Compound; Space group; Case; Theory; Remark; Result; lab value
TaWCo6; P-6m2; under biaxial strain of -0.75% in the (11-20) plane; PBEsol; -; atomic volume 11 Å³/atom; -
zinc blende BN; -; -; PBEsol; without LO-TO splitting; ω_max(Γ) 1046 cm-1; highest zone-centre phonon = 1056 cm⁻¹ (zinc blende (cubic), Raman scattering)
PtSSe; -; two-dimensional (2D) nanosheet, biaxial strain ε∥ = +1%; PET-OMat-S (machine-learned potential); -; "E_strained − E_unstrained 2.136 meV per atom; mean in-plane stress (σxx + σyy)/2 (negative in compression) 0.851 N/m"; -
Zn4SSe2Te; P3m1; under biaxial strain of +1.6% in the (0001) plane; GLLB-SC; -; directional harmonic mean hole mass ⟨1/mh*⟩⁻¹ 0.310 m₀; -
Al2AsSb; R3m; +1% uniaxial strain along [11-20]; r2SCAN; without LO-TO splitting; ω_max(Γ) 360 cm-1; -
Pb2SSe; -; sheet; SCAN; doubtful; ionization potential (IP) 4.5 eV; -
MnCo7; Cmm2; -; PET-OMat-S (machine-learned potential); without LO-TO splitting; ω_max(Γ) 273 cm-1; -
Mn3FeNi12; P4/mmm; -; MEAM (force field); -; "G_Hill 76.15 GPa; E_VRH 200.0 GPa; c11 247.1 GPa; c12 143.7 GPa; c13 143.0 GPa; c33 250.1 GPa"; -